Calculated properties

Compound & Space group & System & Method & Volume per atom [Å³ per atom] & lab value \\
\hline
HfN6Zr5 & P2/m & -1.2% biaxial strain in the (001) plane & PET-OMat-S (machine-learned potential) & 11.9 & - \\
AlGaO3 & Cm & +1.5% uniaxial strain along [001] & PBEsol & 10.0 & - \\
GaInSe2Te & R3m & at 2 GPa & LDA & 23.1 & - \\
Hf6CN5 & P-3m1 & -0.5% uniaxial strain along [1-100] & r2SCAN & 11.6 & - \\
WMoSe3Te & P3m1 & -3.6% biaxial strain in the (0001) plane & PBE+D3(BJ) & 19.7 & - \\
CaF2-type nickel disilicide & - & +3% biaxial strain in the (111) plane & PBEsol & 13.5 & unstrained NiSi2 (Fm-3m): volume 13.17 Å³/atom (diffraction) \\
Al4P2AsSb & Pmm2 & +1% uniaxial strain along [010] & PBE+D3 & 23.4 & - \\
SbSnSr & R3 & - & PET-OMAD-S (machine-learned potential) & 34.5 & - \\
Zr2Ti3N5 & R-3m & -1% biaxial strain in the (0001) plane & PET-MAD-S 1.6 (machine-learned potential) & 10.5 & - \\
Ge3Si & P3m1 & - & PBEsol & 22.8 & - \\
KNiPS4 & P42/mnm & +1% biaxial strain in the (001) plane & r2SCAN & 26.9 & - \\
N3TaTiW & Cm & -0.5% uniaxial strain along [010] & CHGNet 0.3.0 (machine-learned potential) & 10.4 & - \\